Calculated properties

| Crystal | Space group | Case | Functional | Remark | Result | experiment |
|---|---|---|---|---|---|---|
| Ge5SiN8 | R-3m | neutral germanium vacancy (6-fold site), 28-atom simulation cell | GGA-PBEsol | - | mean outward relaxation of the nearest neighbours around the defect 0.135 Å; greatest distance moved by any host atom 0.209 Å | - |
| HfZr2S6(10-10) surface | P-3m1 | 8.1 Å thin film | HSE | - | E_vac − E_CBM 5.08 eV | - |
| PdTeSe | P3m1 | neutral hydrogen interstitial defect, pure-element reservoirs, 27-atom supercell | PET-MAD-S 1.6 (machine-learned potential) | - | E_f 0.74 eV | - |
| Ba2NaAgCu2O4 | P-1 | - | GGA-PBE | - | E_form -1.42 eV atom⁻¹ | - |
| CdZn4S5(100) surface | I-4m2 | 3.9 Å thin film | GGA-PBE | - | nearest-neighbor distance averaged over all atoms 2.289 Å; slab thickness d between the centres of the outermost atoms 2.488 Å; closest atom–atom distance 2.264 Å | - |
| VMoN2(11-20) surface | P-6m2 | 7.1 Å thin film | DFT-LDA | - | electron work function 4.78 eV | - |
| HfTiO4 | I-4m2 | In substituting for Hf, 1 in 5 | GGA-PBEsol | - | a-axis lattice constant 3.882 Å; c 10.11 Å; avg. dopant–NN distance (6 neighbors) 2.148 Å; volumetric strain based on volume per atom 1.004 % | - |
| orthorhombic chromium monoboride | - | - | r²SCAN | - | a-axis lattice constant 2.904 Å; length of lattice vector b 7.794 Å; c 2.901 Å | a = 2.967, b = 7.868, c = 2.931 Å (Guinier-Hägg X-ray diffraction, on the paper's own axes) |
| C15 LaRu2 | Fd-3m | - | r²SCAN | - | DOS near EF (about ±0.4 eV) 1.312 states/eV per atom | - |
| HfZrO4 | Cmmm | - | SevenNet-0 (machine-learned potential) | - | volume per atom 13.0 A^3/atom | - |
| lanthanum copper oxytelluride | P4/nmm | - | SevenNet-l3i5 (machine-learned potential) | - | volume per atom 20.5 A^3/atom | - |
| Ti3TaSi8 | Cm | neutral carbon interstitial defect, pure-element reservoirs, 24-atom supercell | revPBE | - | E_f 2.31 eV | - |
| MoSeTe | Pm | ultrathin sheet, 2 ML | DFT-LDA | doubtful | electron work function 4.98 eV | - |
| P-gold monobromide | - | ultrathin sheet, 1L | PBE+D3 | doubtful | hole effective mass (harmonic mean over directions) 0.774 m_e | - |
| VGe2As | R3m | ultrathin sheet, 3 ML | rev-vdW-DF2 | - | nearest-neighbor distance averaged over all atoms 2.505 Å; vertical distance between the top and bottom atoms 17.68 Å; mean interlayer distance 6.709 Å | - |
| CoNiSi2(010) surface | Pmc21 | 11.5 Å thin film | r²SCAN | - | DOS near EF (about ±0.2 eV) 0.427 states/eV per atom | - |
| HfIr3 | - | slab model of the (111) surface, thickness of about 9 Å, with substitution of the outermost Hf by Ta | DFT-LDA | - | electron work function 5.43 eV | - |
| GaAl4P5(100) surface | I-4m2 | 7.8 Å thin film | HSE | - | E_vac − E_CBM 4.04 eV | - |
| PbSi2 | P-6m2 | - | GGA-PBE | - | E_form 0.39 eV atom⁻¹ | - |
| α-Bi2Pd(001) surface | C2/m | 11.2 Å thin film | GGA-PBE | - | specific surface energy 0.39 J/m² | - |
| titania(10-11) surface | P3221 | 3.9 Å thin film | HSE | - | calculated minimum vertical band gap 4.270 eV | bulk TiO2 (anatase, I41/amd): smallest direct gap 3.98 eV (experiment quoted from earlier work) |
| Ga3AlAs4(010) surface | Cm | 8.2 Å thin film | HSE06@PBE | - | calculated minimum vertical band gap 1.875 eV | Ga0.75Al0.25As (alloy, F-43m): band gap 1.81 eV (film, 300 K, direct, reflectivity) |
| rock-salt TiN | Fm-3m | Bi substituting for Ti, 1 in 16 | GGA-PBE | - | ΔE_sub 8.85 eV | - |
| NiHI(11-20) surface | P63/mmc | 4.4 Å thin film | GGA-PBE | - | specific surface energy 0.09 J/m² | - |
| WMoN2 | Imm2 | (100) surface, 5.7 Å film | DFT-LDA | doubtful: it includes the strain energy of another functional's geometry | specific surface energy 2.52 J/m² | - |
| CdHg3SeTe3 | Pmm2 | neutral Cd interstitial, 32-atom cell, from the pure elements | PET-OMAD-S (machine-learned potential) | - | E_f 0.74 eV | - |
| silver(II,III) oxide | P21/c | gold dopant on a silver site (site 2 of 2), 8.33% Au doping | GGA-PBEsol | doubtful | DOS near EF (about ±0.4 eV) 0.410 states/eV per atom | - |
| C54 titanium disilicide(100) surface | Fddd | 3.6 Å thin film | GGA-PBEsol | - | DOS near EF (about ±0.2 eV) 0.650 states/eV per atom | - |
| lead dibromide | - | antimony dopant on a lead site in a sheet, 25% Sb doping | GGA-PBEsol | - | E_vac − E_CBM 4.90 eV | - |
| Sn4Pb3GeSe8 | - | ultrathin sheet | GGA-PBE | - | calculated band gap Eg 1.05 eV | - |
| TaWGe2Si2 | Amm2 | (010) surface, 4.6 Å film | GGA-PBEsol | - | specific surface energy 2.03 J/m² | - |
| RbYCdAs2 | Cmc21 | - | GGA-PBE | - | hole effective mass (harmonic mean over directions) 0.432 m_e | - |